Calculated properties

Calculations on CsRb2TaO8 [I-42m] with DFT (LDA) yield an electron band mass of 1.10 m₀.
Calculations on a L11 NiCu(10-10) slab [No. 166] (5.0 Å thick layer) with DFT-PBEsol yield an average nearest-neighbor distance of 2.406 Å, a vertical distance between the film's topmost and bottommost nuclei of 4.203 Å and a shortest interatomic distance of 2.357 Å.
Measurements on SnS2 (2H polytype, hexagonal layered, P-3m1) find an ionisation energy of 6.44 eV (single crystal, (001) face, 300 K, XPS valence band and secondary electron cut-off). With HSE06@PBE, we obtain for the (001) surface of SnS2 [Fd-3m] (10.4 Å film) an ionization potential of 6.61 eV.
With PET-OMat-S+D3(BJ) (machine-learned potential), we obtain for AlIn3P2AsSb [Pm] a heat of formation of -0.15 eV/atom.